DFT results

ordered Al0.2In0.4Ga0.4Sb (P1); HSE06 (remark: doubtful: it includes the strain energy of another functional's geometry); mixing energy relative to In3Ga2Sb5 and Al3Ga2Sb5 in the C2 structure: 0.915 meV atom⁻¹
boron nitride (F-43m), (110) surface, t_film = 9.0 Å; GGA-PBEsol; calculated direct band gap: 2.613 eV [experiment: BN (hexagonal (h-BN), P63/mmc): smallest direct gap 6.4 eV (film, 300 K, photocurrent spectroscopy)]
lithium hexafluorophosphate (R-3), arsenic atom occupying a phosphorus lattice site, biaxially strained by +3% in the ordered crystal's own (0001) plane, 1 out of 4; PET-OMat-S (machine-learned potential); substitution energy: 2.82 eV
B3C6PN2 (P1), sulfur atom occupying a nitrogen lattice site (site 2 of 2), 1/8 substitution; rev-vdW-DF2 (remark: doubtful: it includes the strain energy of another functional's geometry); substitution energy: 4.53 eV
GeSiC (Imm2); GGA-PBEsol; mean atomic volume: 14.2 Å^3/atom
ordered NiGe0.5Si0.5 (P2_1/m); GGA-PBE; DOS near EF (about ±0.2 eV): 0.287 states/eV per atom
tin dioxide (P6_3mc), two-dimensional (2D) nanosheet, N = 2 layers; rev-vdW-DF2 (remark: doubtful); conduction band minimum below the vacuum level: 6.39 eV [experiment: SnO2 (P42/mnm): electron affinity 4.8 eV]
ordered Hf0.25Ti0.75, film with its surfaces parallel to the (0001) planes, thickness ≈ 9 Å, In substituted for the outermost Hf; GGA-PBEsol; work function Φ: 4.39 eV